{"compound": "MgTi2Pt2", "space_group": "Immm", "method": "DFT (PBEsol)", "volume [Å³/atom]": 16.6}
{"compound": "SrCo2P2", "space_group": "P3221", "measured": "SrCo2P2 (I4/mmm): volume 16.71 Å³/atom (diffraction)", "method": "DFT (PBEsol)", "volume [Å³/atom]": 15.7}
{"compound": "InGaAl2N4", "space_group": "P-42m", "system": "pressure: 10 GPa", "method": "PET-OMat-S (machine-learned potential)", "volume [Å³/atom]": 11.5}
{"compound": "ZrSe2", "space_group": "R-3m", "system": "(0001) biaxial strain, ε = -0.75%", "method": "r2SCAN+D3(BJ)", "volume [Å³/atom]": 25.9}